DFT results

When Cl4InNa2Tl in P2/m, #10 is calculated with GGA-PBEsol (remark: without LO-TO splitting), the top optical phonon is 169 cm⁻¹.
When AlO3Pb in P-31m, #162 is calculated with PET-MAD-S 1.6 (machine-learned potential) (remark: without LO-TO splitting), the top optical phonon is 687 cm⁻¹.
We ran r²SCAN on BaCu3O4 in Cmmm, #65 ((010) biaxial strain, ε = +2%) (remark: without LO-TO splitting) and found that its top optical phonon is 578 cm⁻¹.
We ran GGA-PBEsol on Cu2K2S4Th in C2/m, #12 ((100) biaxial strain, ε = +1.5%) (remark: without LO-TO splitting) and found that its top optical phonon is 309 cm⁻¹.
When CdHg2Te5Zn2 in R3m, #160 is calculated with PET-OMAD-S (machine-learned potential) (remark: without LO-TO splitting), the top optical phonon is 184 cm⁻¹.
We ran GGA-PBEsol on Lu2Sc3In2N7 in R3m (remark: without LO-TO splitting) and found that its top optical phonon is 613 cm⁻¹.
When GeMnSr in P4/nmm, #129 (uniaxial strain ∥ [001]: +1%) is calculated with GGA-PBEsol (remark: without LO-TO splitting), the top optical phonon is 281 cm⁻¹.
We ran r²SCAN on Al3CuNi2 in P-3m1, #164 (remark: without LO-TO splitting) and found that its top optical phonon is 344 cm⁻¹.
When GaO6Y3 in Cmc21, #36 (4 GPa) is calculated with SevenNet-l3i5 (machine-learned potential) (remark: without LO-TO splitting), the top optical phonon is 650 cm⁻¹.
We ran PET-OMat-S (machine-learned potential) on As6Ga8PSb in R3m, #160 (remark: without LO-TO splitting) and found that its top optical phonon is 340 cm⁻¹.
When dicopper tin trisulfide (Cu2SnS3) in Imm2, #44 is calculated with PET-OMat-S (machine-learned potential) (remark: without LO-TO splitting), the top optical phonon is 328 cm⁻¹.
When MnP4Ru in P2/m, #10 (at the lattice parameters of MnRuAs4) is calculated with GGA-PBEsol (remark: without LO-TO splitting), the top optical phonon is 381 cm⁻¹.
When HgZnSn2Sb4 in I-4 is calculated with PET-OMAD-S (machine-learned potential) (remark: without LO-TO splitting), the top optical phonon is 189 cm⁻¹.
We ran GGA-PBEsol on Mg3O8Si2Zn in R-3m, #166 (remark: without LO-TO splitting) and found that its top optical phonon is 808 cm⁻¹.
When MgGa2Te3Se in P1 is calculated with GGA-PBEsol (remark: without LO-TO splitting), the top optical phonon is 269 cm⁻¹.
When TiTa4Mo in C2/m is calculated with r²SCAN (remark: without LO-TO splitting), the top optical phonon is 242 cm⁻¹.
We ran GGA-PBEsol on CsK2OCl in P4/mbm (remark: without LO-TO splitting) and found that its top optical phonon is 270 cm⁻¹.
We ran GGA-PBEsol on Na2BeGeSe3S in P1 (+1.5% biaxial strain in the (001) plane, other dimensions held) (remark: without LO-TO splitting) and found that its top optical phonon is 530 cm⁻¹.
When PdSe6Br2 in P-1 is calculated with rVV10 (remark: without LO-TO splitting), the top optical phonon is 247 cm⁻¹.
We ran PET-OMat-S (machine-learned potential) on AgCoMg2Zn2 in C2/m, #12 (remark: without LO-TO splitting) and found that its top optical phonon is 287 cm⁻¹.
When O6STe in R-3, #148 is calculated with r²SCAN (remark: without LO-TO splitting), the top optical phonon is 828 cm⁻¹.
We ran GGA-PBEsol on AuCdCuZn in F-43m, #216 (remark: without LO-TO splitting) and found that its top optical phonon is 167 cm⁻¹.
When Ca2ScTaO6 in P4/mmm is calculated with MACE-MPA-0 (machine-learned potential) (remark: without LO-TO splitting), the top optical phonon is 855 cm⁻¹.
When Cd2CuGaSe4 in I-4, #82 (-3.6% (110) biaxial strain, out-of-plane dimension fixed) is calculated with r²SCAN (remark: without LO-TO splitting), the top optical phonon is 269 cm⁻¹.
When AlAs5Ga2In2 in Imm2, #44 is calculated with GGA-PBEsol (remark: without LO-TO splitting), the top optical phonon is 341 cm⁻¹.
When ordered Hg0.5Mg0.5Se in P3m1, #156 is calculated with r²SCAN (remark: without LO-TO splitting), the top optical phonon is 297 cm⁻¹.
We ran PET-MAD-S 1.6 (machine-learned potential) on AsIrLa in I41md, #109 (remark: without LO-TO splitting) and found that its top optical phonon is 229 cm⁻¹.
When hexagonal diamond elemental silicon is calculated with r²SCAN (remark: without LO-TO splitting), the top optical phonon is 514 cm⁻¹. Experiment gives it a highest zone-centre phonon of 516 cm⁻¹ (4-layer polytype, powder, Raman at room temperature).
When manganous oxide (MnO) in P42/mmc, #131 is calculated with r²SCAN (remark: not the ground state; without LO-TO splitting), the top optical phonon is 484 cm⁻¹. In experiments on MnO (rock salt, paramagnetic, Fm-3m), the highest zone-centre phonon is 262.1 cm⁻¹ (300 K, inelastic neutron scattering).
When AuHfZn2 in F-43m, #216 is calculated with MACE-MPA-0 (machine-learned potential) (remark: without LO-TO splitting), the top optical phonon is 157 cm⁻¹.
We ran GGA-PBEsol on CuFr5O2Po in P4/mmm, #123 (+1.5% strain along [110], no Poisson relaxation) (remark: without LO-TO splitting) and found that its top optical phonon is 596 cm⁻¹.
When PtSr2Zn in R3m, #160 is calculated with LDA (remark: without LO-TO splitting), the top optical phonon is 212 cm⁻¹.